In experiments on RhHf (Pm-3m), the formation enthalpy is -191.6 kJ/mol (experimental value quoted from Topor and Kleppa).
Task: estimate the vdW-DF3-opt2 result for B2 RhHf.
Answer: ΔH_f -0.84 eV atom⁻¹

In the lab, ScCl3 (R-3) shows a formation enthalpy of -925.1 kJ/mol (298 K).
Q: What does PET-MAD (a learned potential that was trained on r2SCAN), at its own relaxed structure and not DFT's give for rhombohedral scandium chloride (R-3)?
A: The ΔH_f is -2.45 eV atom⁻¹.